Computed values

Within GFN1-xTB (tight binding), Co3NiSi8 (Cmmm) is found to have a cell volume per atom of 13.9 Å^3/atom.

Mg6ZnO7 (C2/m) (under biaxial strain of +0.5% in the (100) plane) was studied in rigid-ion Morse (force field), where its cell volume per atom equals 9.5 Å^3/atom.

Al2B3N3P2 (Cm) (at 20 GPa) was studied in SevenNet-0 (machine-learned potential), where its cell volume per atom equals 8.7 Å^3/atom.

GeSn2SiO8 (C2/m) was studied in PBE, where its cell volume per atom equals 10.7 Å^3/atom.

Within PBEsol, La3Ru4Fe4B6 (Fmm2) is found to have a cell volume per atom of 12.7 Å^3/atom.

Within PBE+D3(BJ), AlB7N8 (Cmm2) (-3% uniaxial deformation along [001]) is found to have a cell volume per atom of 9.2 Å^3/atom.

antimony tritelluride (R-3m) (under biaxial strain of -4.5% in the (0001) plane) was studied in MACE-MPA-0+D3(BJ) (machine-learned potential), where its cell volume per atom equals 30.3 Å^3/atom. Measurements on unstrained Sb2Te3 (R-3m) find a volume of 31.24 Å³/atom (diffraction).

Within PBE, BaFe2SnO6 (P4/mmm) is found to have a cell volume per atom of 11.9 Å^3/atom.

AgSn2 (P6/mmm) (at 2 GPa) was studied in PBE, where its cell volume per atom equals 24.0 Å^3/atom.

Within PBE+D3(BJ), AlB3N4 (Imm2) is found to have a cell volume per atom of 10.3 Å^3/atom.

Hf2NbC3 (P-3m1) was studied in SevenNet-0 (machine-learned potential), where its cell volume per atom equals 12.2 Å^3/atom.

Within PET-MAD-S 1.6 (machine-learned potential), Al4Zr2C5 (R-3m) (under biaxial strain of -0.75% in the (0001) plane) is found to have a cell volume per atom of 11.9 Å^3/atom. In experiments on unstrained Al4Zr2C5 (R3m), the volume is 11.86 Å³/atom (diffraction).

Pb2CGe (R3m) was studied in PET-OMat-S (machine-learned potential), where its cell volume per atom equals 23.1 Å^3/atom.

Within PBE+U, potassium hexafluorovanadate(V) (P42/mcm) is found to have a cell volume per atom of 16.8 Å^3/atom.

Co2NiSi6 (P-3m1) (under biaxial strain of -1% in the (0001) plane) was studied in GFN1-xTB (tight binding), where its cell volume per atom equals 13.8 Å^3/atom.

rock-salt RbCl (Fm-3m) was studied in r2SCAN, where its cell volume per atom equals 36.0 Å^3/atom. When it is measured, the volume is 35.63 Å³/atom (diffraction).

LaGa2N3 (P-3m1) was studied in PBEsol, where its cell volume per atom equals 12.0 Å^3/atom.

SiO2 (Ima2) was studied in PBEsol, where its cell volume per atom equals 18.1 Å^3/atom. In experiments on SiO2 (P3121), the volume is 12.58 Å³/atom (diffraction).

Within PET-OMat-S (machine-learned potential), V2WHfN4 (P3m1) is found to have a cell volume per atom of 9.9 Å^3/atom.

Within PBE, ZrGeSi2N4O2 (P1) is found to have a cell volume per atom of 14.3 Å^3/atom.

Within PBE, zinc silicon nitride (R3m) is found to have a cell volume per atom of 10.8 Å^3/atom.

Within PBEsol, arsenic dioxide (P42/mnm) is found to have a cell volume per atom of 11.0 Å^3/atom. Experiment gives AsO2 (Pnma) a volume of 13.63 Å³/atom (diffraction).

CoPdNi2 (Pmm2) was studied in EAM (force field), where its cell volume per atom equals 12.2 Å^3/atom.

Within CHGNet 0.3.0 (machine-learned potential), RuIr2VO8 (Cmm2) is found to have a cell volume per atom of 10.8 Å^3/atom.